Simulation summary

SCAN run on CuPt-ordered InAlP2 finished: calculated VBM–CBM gap = 1.7 eV [lab value: In0.5Al0.5P (zincblende random alloy, F-43m): smallest direct gap 2.6 eV (film, low-temperature optical absorption)]
PBE+U run on Gd2AgSiP (Cmc2_1, no. 36) finished: atomic volume = 23 Å3/atom
DFT (r2SCAN) run on Ti-Ru-Al compound TiRuAl2 (Fm-3m, no. 225), at 4.5 GPa finished: near-Fermi-level density of states (DOS, window half-width ≈ 0.2 eV) = 0.918 states/eV per atom, Fermi velocity averaged over the Fermi surface = 2.655 10⁵ m/s, spin polarisation near the Fermi level = 75.00 %
SCAN run on Fe6PtNi (P4/mmm), -2.25% biaxial strain in the (110) plane finished: magnetic moment = 2.3 μ_B/atom